anatase-type ZrO2; r²SCANh; cell volume per atom: 14.3 Å3/atom; vs measured: ZrO2 (P21/c): volume 11.73 Å³/atom (298 K, diffraction)
cubic ZnBe3Te4 [P-43m, No. 215]; r²SCAN+rVV10; cell volume per atom: 23.9 Å3/atom
monoclinic TlTeI3 [P21/c, No. 14]; HSE06; cell volume per atom: 46.6 Å3/atom
Cs2Na2IrO4 [C2/m]; r2SCAN; cell volume per atom: 18.2 Å3/atom
Ho2PbC [P63/mmc]; r2SCAN; cell volume per atom: 22.4 Å3/atom
monoclinic Sb3Se2 [C2/m, No. 12]; r²SCAN+rVV10; cell volume per atom: 27.9 Å3/atom
monoclinic Ga2TeS2 [Cc, No. 9]; r²SCAN+rVV10; cell volume per atom: 24.2 Å3/atom
monoclinic Ba3Ru2O9 [C2/c, No. 15]; r²SCAN+U; cell volume per atom: 14.5 Å3/atom
Fe3Ga2(PO4)4 [P-1]; r²SCAN+U; cell volume per atom: 11.9 Å3/atom
hexagonal ScPtAl [P63/mmc, No. 194]; r2SCAN; cell volume per atom: 17.1 Å3/atom
B20 NiSi [P213]; r2SCAN; cell volume per atom: 11.1 Å3/atom; vs measured: NiSi (Pnma): volume 12.10 Å³/atom (diffraction)
orthorhombic LuFe2Al10 [Cmcm, No. 63]; r2SCAN; cell volume per atom: 15.1 Å3/atom